Simulation summary

crystal & space group & system & functional & remark & result & expt. \\
\hline
C4H6Cl10Si4 & P-1 & external pressure of 8 GPa & LDA & - & calculated VBM–CBM gap 4.48 eV & - \\
chalcopyrite silver aluminum selenide & - & uniaxial [110] strain of -1.6% & HSE06 & - & average volume per atom 24.6 Å³/atom & unstrained AgAlSe2 (I-42d): volume = 23.83 Å³/atom (diffraction) \\
CsGeS3 & P-1 & - & r2SCAN & - & calculated VBM–CBM gap 1.85 eV & - \\
Sr2AlNbO6 & Fm-3m & -3% biaxial strain in the (001) plane & HSE06 & - & calculated VBM–CBM gap 4.51 eV & - \\
PdPt2RuSi4 & Pm & - & PBEsol & - & density of states within about 0.2 eV of the Fermi energy 0.270 states/eV per atom & - \\
ZnYGaSe2Te2 & C2 & - & HSE03 & - & CBM effective mass 0.47 mₑ & - \\
ordered Zn0.5Cd0.5SiAs2 & I-4 & - & MACE-MPA-0 (machine-learned potential) & - & formation enthalpy -0.16 eV atom⁻¹ & - \\
VCuIn2 & P4/mmm & - & LDA & - & density of states within about 0.2 eV of the Fermi energy 0.612 states/eV per atom; average vF 2.780 10⁵ m/s & - \\
Ni2CuSn3 & R-3c & fixed Sn3CuAg2 cell & SevenNet-l3i5 (machine-learned potential) & - & bulk elastic modulus 25 GPa & - \\
Tl2Ta3S6 & R32 & - & PBEsol & - & average volume per atom 21.0 Å³/atom & - \\
Mo2AgLuO8 & P-3m1 & external pressure of 10 GPa & N12-SX & - & calculated VBM–CBM gap 4.13 eV & Mo2AgLuO8 (scheelite-type, I41/a) at ambient pressure: band gap = 3.08 eV \\
Ga2PtLa & Cmmm & - & PET-OMat-S (machine-learned potential) & - & bulk elastic modulus 87 GPa & - \\
Pu3Ga & P4mm & - & PBEsol & - & net magnetic moment μ 0.00 μB per atom & - \\
Al2SiO & I-42d & - & TPSS & - & density of states within about 0.2 eV of the Fermi energy 0.067 states/eV per atom & - \\
C20H16Br4FeS8Se8 & P-1 & (010) in-plane biaxial strain of -2.4% & rVV10 & doubtful: the cell isn't fully relaxed & calculated VBM–CBM gap 0.00 eV & - \\
C7Si5 & Pm & - & r2SCAN & - & formation enthalpy 0.49 eV atom⁻¹ & - \\
Ga4NP2As & Pmm2 & - & r²SCAN+D4 & doubtful: it includes the strain energy of another functional's geometry & formation enthalpy -0.41 eV atom⁻¹ & - \\
Al3Pd2Gd & P6/mmm & - & rVV10+U & - & density of states within about 0.2 eV of the Fermi energy 0.436 states/eV per atom; degree of spin polarisation around EF -6.58 %; largest on-site spin moment 6.904 Bohr magnetons & - \\
SnAgCs2Br5Cl & I4mm & - & PBEsol+D3(BJ) & - & density of states within about 0.2 eV of the Fermi energy 0.129 states/eV per atom & - \\
BiSr3O6 & R-3 & uniaxial [0001] strain of +1% & r2SCAN & - & average volume per atom 16.6 Å³/atom & - \\
POCl3 & Pmn21 & external pressure of 4.5 GPa & B3LYP & - & calculated minimum direct energy gap 6.704 eV; median optical transition energy 12.41 eV & - \\
ordered Mg0.2Zn0.4Hg0.4Te & Cm & - & PET-OMat-S (machine-learned potential) & - & lowest zone-center optical phonon frequency (negative if imaginary) 23.76 1/cm & - \\
RhFeTiGe & F-43m & - & mBEEF & - & formation enthalpy -0.69 eV atom⁻¹ & - \\
Mn2WNb & Fm-3m & - & LDA & - & calculated VBM–CBM gap 0.00 eV & - \\
AlAgGeS4 & I-4 & uniaxial [001] strain of +2% & SCAN0 & - & calculated minimum direct energy gap 4.271 eV; median optical transition energy 7.846 eV & - \\
Hg3Pb4S6Se & R3m & fixed Cd4Hg3S6Se cell & SCAN & - & calculated VBM–CBM gap 0.28 eV & - \\
VMoW2Te8 & P3m1 & (0001) in-plane biaxial strain of -1.5% & rev-vdW-DF2 & - & largest on-site spin moment 0.706 Bohr magnetons; strain energy 5.324 meV per atom; mean in-plane stress σ∥ (positive = tensile) -2.246 GPa & - \\
ordered In0.8Ga0.2Sb & I-4 & - & OFR2 & doubtful: it includes the strain energy of another functional's geometry & formation enthalpy -0.18 eV atom⁻¹ & - \\
Cr3GaC2 & P63/mmc & -0.5% uniaxial strain along [11-20] & r2SCAN & - & calculated VBM–CBM gap 0.00 eV & - \\
Ir7CoMn4 & C2 & - & r2SCAN & not the ground state & density of states within about 0.4 eV of the Fermi energy 0.970 states/eV per atom; degree of spin polarisation around EF -3.21 %; largest on-site spin moment 3.123 Bohr magnetons & - \\
Heusler TiRu2Al & Fm-3m & - & r²SCAN+SOC & - & density of states within about 0.2 eV of the Fermi energy 0.870 states/eV per atom & - \\
Mn2CaNP & Cmcm & - & r²SCAN-L & doubtful: it includes the strain energy of another functional's geometry & formation enthalpy -0.86 eV atom⁻¹ & - \\